Sr$_2$SeF$_2$ [I4/mmm, tetragonal], fixed Ba$_2$SeF$_2$ cell by GLLB-SC → computed band gap 4.42 eV
BiCaTe$_3$ [C2/m, monoclinic] by HSE06 (remark: doubtful: it relaxed to a cell whose proportions differ from the given one's by over 8%) → computed band gap 0.94 eV
Rh$_5$Mg [R32, rhombohedral], under biaxial strain of +2.4% in the (0001) plane, other dimensions fixed by HSE12s → computed band gap 0.00 eV
CdB [R$\bar{3}$m, rhombohedral] by HSE06 → computed band gap 0.00 eV
ordered Mg$_{0.2}$Zn$_{0.8}$S$_{0.2}$Se$_{0.8}$ [I$\bar{4}$m2, tetragonal], +1% [001] uniaxial strain by DD-r2SCANH → computed band gap 3.19 eV
TaNi6Cd [P4/mmm] by HSE06 → computed band gap 0.00 eV
GeBi$_2$Te$_4$ [R$\bar{3}$m, rhombohedral], -0.75% [1$\bar{1}$00] uniaxial strain by optB86b-vdW → computed band gap 0.66 eV; vs experiment: unstrained GeBi2Te4 (R-3m): band gap 0.18 eV
ZrBaN$_2$ [P4/nmm, tetragonal] by r2SCAN → computed band gap 1.45 eV; vs experiment: band gap 1.97 eV (polycrystal, optical absorption edge)
ordered In$_{0.5}$Al$_{0.5}$N [Pmn2$_1$, orthorhombic] by RS-DDH → computed band gap 2.43 eV; vs experiment: In0.5Al0.5N (alloy, wurtzite, P63mc): optical gap 2.56 eV (film, sputtered on sapphire, degenerate n-type 10^20-10^21 cm-3, Burstein-Moss shifted)
Cr$_2$MnMo$_3$V$_6$ [Cmmm, orthorhombic], uniaxial ε_[010] = +2.4%, ε$_⊥$ = 0 by HSE06 → computed band gap 0.00 eV
MoCl$_3$ [R$\bar{3}$c, rhombohedral] by evGW0@r2SCAN (remark: not the ground state; doubtful: differences from other cells or methods may come from unequal k-meshes, smearings or other settings) → computed band gap 2.76 eV
ordered Sn$_{0.25}$Si$_{0.25}$Ge$_{0.5}$ [Pmm2, orthorhombic], P = 4.5 GPa by HSEsol → computed band gap 0.31 eV
Cd$_4$PbTeSe$_4$ [Cm, monoclinic] by DD-r2SCANH → computed band gap 2.20 eV
ZnSiAs2 [Pna21] by mTASK → computed band gap 2.06 eV; vs experiment: ZnSiAs2 (I-42d): band gap 1.7 eV
thortveitite-type Sc$_2$Ge$_2$O$_7$ by LDA → computed band gap 4.54 eV
LaFeF6 [Fm-3m], +0.8% biaxial strain in the (110) plane by SCAN → computed band gap 2.64 eV
KAs$_3$ [I4/mcm, tetragonal] by HSE06 → computed band gap 0.00 eV
Rb2PoI6 [I4/m] by PBEsol → computed band gap 1.78 eV
ordered In$_{0.6}$Al$_{0.4}$P [I$\bar{4}$m2, tetragonal], (001) biaxial strain, ε = -1% by HSE06 → computed band gap 2.09 eV; vs experiment: In0.6Al0.4P (alloy, P63mc): band gap 2.23 eV (nanostructure, 300 K, photoluminescence)
Mo2Si [I4/mcm], +5.4% shear strain between [100] and [001] by HSE06 → computed band gap 0.00 eV
NiSi2 [Fm-3m], -2.25% biaxial strain in the (110) plane, other dimensions held by HSE06 → computed band gap 0.00 eV
CaRbAt$_3$ [P6$_3$/mmc, hexagonal], fixed CsCaAt$_3$ cell by r2SCAN → computed band gap 3.04 eV
NiZr$_3$O [Cmcm, orthorhombic], (001) biaxial strain, ε = +1% by optB88-vdW → computed band gap 0.00 eV
CdAgLaSb$_2$ [P3m1, trigonal] by r2SCAN → computed band gap 0.48 eV
Al$_4$Mo$_2$Sc [I4/mmm, tetragonal] by HSE06 → computed band gap 0.00 eV
ZrPt2Se3Te3 [P3m1] by LDA → computed band gap 0.00 eV
MgCaAsN$_3$ [P2$_1$, monoclinic] by HSE06 → computed band gap 4.11 eV
CoZn$_3$N [P4/mmm, tetragonal], uniaxial ε_[001] = +2%, ε$_⊥$ = 0 by PBEsol+DMFT → computed band gap 0.00 eV
BaSr2Y [P4/mmm] by HSE06 → computed band gap 0.00 eV
Pd$_4$W [R$\bar{3}$m, rhombohedral] by r2SCAN-L → computed band gap 0.00 eV
CO2 [P42/mnm], at 2 GPa by r2SCANh → computed band gap 8.13 eV
ordered CuGa$_{0.5}$Al$_{0.5}$Se$_2$ [I$\bar{4}$2m, tetragonal] by rMS-RPBEl → computed band gap 0.37 eV; vs experiment: CuGa0.5Al0.5Se2 (alloy): band gap 2.21 eV (single crystal, 10 K, from A exciton series, wavelength-modulated reflectivity)